With PBE+D3(BJ), we obtain for WMoS4 (#187) (-1% (0001) biaxial strain) (remark: without LO-TO splitting) a highest Γ-point phonon frequency of 472 cm^-1. Calculations on a nanosheet of PtSe2 (+1.5% equibiaxial in-plane strain) with GFN1-xTB (tight binding) (remark: without LO-TO splitting) yield a highest Γ-point phonon frequency of 215 cm^-1. With MACE-MPA-0 (machine-learned potential), we obtain for wurtzite BAs (remark: without LO-TO splitting) a highest Γ-point phonon frequency of 578 cm^-1. In the lab, BAs (zinc blende, F-43m) shows a highest zone-centre phonon of 698 cm⁻¹ (single crystal, 294 K, Raman spectroscopy). With PET-OMAD-S (machine-learned potential), we obtain for ZnSiN2 (#160) (-0.8% (0001) biaxial strain) (remark: without LO-TO splitting) a highest Γ-point phonon frequency of 1005 cm^-1. Calculations on NiFe2Co (#139) with MACE-MPA-0 (machine-learned potential) (remark: without LO-TO splitting) yield a highest Γ-point phonon frequency of 223 cm^-1. With PBE+D3(BJ)+U, we obtain for RbZn2AsS (#119) (remark: without LO-TO splitting) a highest Γ-point phonon frequency of 352 cm^-1. Calculations on a nanosheet of CuAlI4 (+1% equibiaxial in-plane strain) with PBE+D3(BJ) (remark: without LO-TO splitting) yield a highest Γ-point phonon frequency of 297 cm^-1. With SevenNet-0 (machine-learned potential), we obtain for Pb2SnTiO6 (#107) (remark: without LO-TO splitting) a highest Γ-point phonon frequency of 747 cm^-1. With SevenNet-l3i5 (machine-learned potential), we obtain for InGa2AlO6 (#8) (remark: without LO-TO splitting) a highest Γ-point phonon frequency of 700 cm^-1. With DFT-LDA, we obtain for Al2NP (#187) (remark: without LO-TO splitting) a highest Γ-point phonon frequency of 752 cm^-1. Calculations on CdZnSeTe (#160) (+0.5% [1-100] uniaxial strain) with DFT (PBEsol) (remark: without LO-TO splitting) yield a highest Γ-point phonon frequency of 206 cm^-1. Calculations on PbBeS2 (#166) with MACE-MPA-0 (machine-learned potential) (remark: without LO-TO splitting) yield a highest Γ-point phonon frequency of 280 cm^-1.